Computed values

Task: estimate the revTPSS result for Co4GeLa2Sb3 [No. 115].
Answer: D(E) averaged from about 0.2 eV below to about 0.2 eV above EF 0.715 states/eV per atom, spin polarisation in the vicinity of the Fermi level -5.84 % and max. atomic spin moment ms 0.904 Bohr magnetons

Task: estimate the HSE06 result for BaO6PtTe [No. 149].
Answer: computed minimum direct band gap 3.906 eV

Task: estimate the r2SCAN+rVV10 result for cubic CsFeO2 (remark: not the ground state).
Answer: max. atomic spin moment ms 3.869 Bohr magnetons
Measurements on CsFeO2 (Pbca) find an ordered moment of 3.9 μB (for Fe, neutron powder diffraction).

Task: estimate the PBEsol result for BiRbSTe [No. 160].
Answer: lowest optical phonon frequency at Γ (imaginary shown as negative) 55.01 cm⁻¹, mean electronic dielectric constant ε∞ 9.922 and isotropically averaged refractive index n(λ → ∞) 3.150